DFT results

Compound, Symmetry, System, experiment, Theory, Remark, Highest-frequency Γ mode without LO–TO splitting [cm-1]
C₂GeSi, No. 187, under biaxial strain of +0.75% in the (0001) plane, -, PBE+D3(BJ), without LO-TO splitting, 893
AsGaInSb, No. 25, under biaxial strain of -1.5% in the (001) plane, -, PBEsol, without LO-TO splitting, 228
GaIn₃N₄, No. 160, -, -, PBEsol, without LO-TO splitting, 652
CaO₂SSn, No. 123, -, -, PBEsol, without LO-TO splitting, 689
O₆PbRuSr₂, No. 87, -, -, MACE-MPA-0 (machine-learned potential), without LO-TO splitting, 470
Au3AsSe4, I-42m, -, -, PET-OMat-S (machine-learned potential), without LO-TO splitting, 173
GePb₂STe₂, No. 156, -, -, PET-MAD-S 1.6 (machine-learned potential), without LO-TO splitting, 190
MoSSe, -, two-dimensional crystal, -, Stillinger-Weber (force field), without LO-TO splitting, 489
As₃Ga₅InP₃, No. 6, -, -, MACE-MPA-0+D3(BJ) (machine-learned potential), without LO-TO splitting, 364
AsHgSe₂, No. 166, -, -, PBE, without LO-TO splitting, 183
Al₂BGaInP₅, No. 160, -, -, PET-OMAD-S (machine-learned potential), without LO-TO splitting, 701
α2-AlTi₃, -, -, -, MEAM (force field), without LO-TO splitting, 363
BaCaO₂, No. 166, -, -, PBE+D3(BJ), without LO-TO splitting, 533
S₂Zr, No. 164, -, highest zone-centre phonon = 335 cm⁻¹ (Raman at room temperature), r²SCAN+rVV10, without LO-TO splitting, 328
Al4P3As, Amm2, -, -, r²SCAN+D4, without LO-TO splitting, 435
HfSSe, No. 156, +1.5% shear deformation between [11̄00] and [112̄0], -, PET-MAD-S 1.6+D3(BJ) (machine-learned potential), without LO-TO splitting, 302
wurtzite CdSe, -, -, -, PBE+D3(BJ), without LO-TO splitting, 186
AgIn, No. 187, "(0001) plane strained biaxially by +4.5%, remaining dimensions unchanged", -, PBE, without LO-TO splitting, 118
cubic perovskite CaCl₃Cs, -, "(110) plane strained biaxially by +3%, remaining dimensions unchanged", -, PBE, without LO-TO splitting, 207
Pb₄S₃Se, No. 166, -0.8% strain applied along the [0001] axis, -, LDA, without LO-TO splitting, 234
AgO₂Y, No. 194, under biaxial strain of +2.4% in the (0001) plane, -, PBE, without LO-TO splitting, 614
calcite-type BO₃V, -, -, -, PBEsol, without LO-TO splitting, 1185
BInNP, No. 187, -, -, r²SCAN+rVV10, without LO-TO splitting, 743
TlCl, Fm-3m, -, TlCl (Pm-3m): zone-centre TO phonon = 63 cm⁻¹ (infrared reflectivity oscillator fit), PBE, without LO-TO splitting, 62
CuNiTi₂, No. 11, -, -, PET-OMat-S (machine-learned potential), without LO-TO splitting, 306
1T-S₂Ta, -, -, "S2Ta (2H, P63/mmc): highest zone-centre phonon = 400 cm⁻¹ (Raman spectroscopy)", r²SCAN+rVV10, without LO-TO splitting, 379
BaO₆SrTi₂, No. 225, +1.5% strain applied along the [111] axis, -, CHGNet 0.3.0 (machine-learned potential), without LO-TO splitting, 756
AlInN₂, No. 122, under biaxial strain of +3.6% in the (001) plane, -, PBEsol, without LO-TO splitting, 667
cubic Na₃SbSe₄, -, -, -, PBE, without LO-TO splitting, 243
CsCl-type CoFe, -, -, -, PBE, without LO-TO splitting, 240
In5GaN3As3, Cm, -, -, PET-MAD-S 1.6 (machine-learned potential), without LO-TO splitting, 510
AsIn₃PSb, No. 156, -, -, r2SCAN, without LO-TO splitting, 304